Formula  Space group  Case  Theory  Remark  Result  experimental value
antiperovskite CdCNi3  Pm-3m  -  LAK  doubtful: it includes the strain energy of another functional's geometry  formation energy 0.09 eV per atom  -
SnS2  P42/mnm  -  PET-OMAD-S+D3(BJ) (machine-learned potential)  without LO-TO splitting  highest zone-center phonon 367 cm⁻¹  SnS2 (P-3m1): highest zone-centre phonon = 339 cm⁻¹ (single crystal, room-temperature far-infrared reflectivity)
TaV3O8  Cmmm  +1.6% biaxial (100) strain at constant perpendicular cell length  DFT (PBEsol)  doubtful: the average over energy may be far from the value at the Fermi level itself, and can even change the other way  density of states within about 0.4 eV of the Fermi level 0.459 states/eV per atom; spin polarisation near the Fermi level 94.53 %  -
BSb  -  nanosheet  PBE+D3(BJ)  -  formation energy 1.02 eV per atom  -